Calculated properties

compound	symmetry	system	functional	remark	calculated band gap [eV]	measured
Ge1 Se1 U1	I4/mmm, No. 139	+1% uniaxial deformation along [001]	PBEsol	-	0.00	-
Cd1 Pb2 Sn1 Te4	P2/m, No. 10	-	HSE06	-	0.00	-
orthorhombic YbFeO<sub>3</sub>	-	-	HSE06	doubtful	1.22	optical gap = 2.1 eV (orthorhombic)
O3 W1	Pbcn, No. 60	-2% (001) biaxial strain	r²SCAN	-	2.05	unstrained O3 W1 (P21/c): band gap = 2.76 eV
Co1 In3 Ni2	P4/mmm, No. 123	-	LDA	-	0.00	-
Al1 C4 Cs2 Ga1 O12	P-1, No. 2	+2% uniaxial deformation along [100]	HSE06	-	6.10	-
Hg1 Mg1 Se4 Zn2	Ama2, No. 40	-	TASK	-	2.02	-
Cs2SnCl2At2	I4/mmm	at 2 GPa	HSE06	-	1.80	-
Mg1 O6 Sn5	P4mm, No. 99	external pressure of 3 GPa	PBE0@PBE	-	0.95	-
Al5 Ba1 Ni1 Pd1	Imm2, No. 44	-	BEEF-vdW	-	0.00	-
MgCd5SeTe5	P3m1	-	SCAN0	-	2.39	-
C3 Sn2	Imma, No. 74	-	HISS	-	0.00	-
Ag2 Al1 F6 Na1	Fm-3m, No. 225	-	GLLB-SC	-	5.36	-
Hg1 Mo1 O4	I4<sub>1</sub>/a, No. 88	-	SCAN+rVV10	-	1.83	-
Li1 Na1 S2 Zn1	I-4m2, No. 119	-	HSE06	-	3.10	Li1 Na1 S2 Zn1 (alloy, P-3m1): band gap = 3.41 eV (UV-Vis transmission)
Co2RhNi2Al5	Amm2	-	PBEsol	-	0.00	-
Ti4VGe3	I4/mcm	-	r²SCAN	-	0.00	-
Cr1 Pd8	I4/mmm, No. 139	(001)-layered antiferromagnetic order	rVV10	-	0.00	-
Cu1 S2 Y1	Pnma, No. 62	-	r²SCAN	-	1.90	-
Ag2 Cd1 Se4 Sn1	Ama2, No. 40	-	LDA	-	0.00	-
Al1 Co2 Cu2 Ir1	Imm2, No. 44	external pressure of 3 GPa	PBEsol+DMFT	-	0.00	-
SiH2Br2	C2/c	-	GW (G0W0 from HSE06)	-	7.87	-
Hg1 Pb3 S3 Se1	R3m, No. 160	-	HSE12	-	1.19	-
Ge3 Pd4 Si1	Pmm2, No. 25	-	optB86b-vdW	-	0.00	-
Bi1 Cl5 La2 Na2	I4/mmm, No. 139	-	r2SCAN-L	-	0.27	-
N3 Ti1 V1 Zr1	P3m1, No. 156	+2.4% (0001) biaxial strain	PBEsol	-	0.00	-
Al4 Ca1 Mg4 N8 Sr1	P1, No. 1	+1.5% (001) biaxial strain	r2SCANh	-	3.53	-
Nb2 Ta6 Ti1	P-3m1, No. 164	-	WC	-	0.00	-
Br2 Nb1 S1	C2, No. 5	-	HSE06+D3	-	1.73	-
Cl6 Cs1 Hg1 Tl1	P312, No. 149	-	TASK	-	3.02	-
C<sub>10</sub>H<sub>4</sub>O<sub>2</sub>Se<sub>4</sub>	P-1, No. 2	-	r2SCAN+D3(BJ)	doubtful: the cell isn't fully relaxed	0.72	-
Mo1 O6 Sr3	C2/m, No. 12	-2.25% uniaxial deformation along [010]	HSE06	-	3.66	-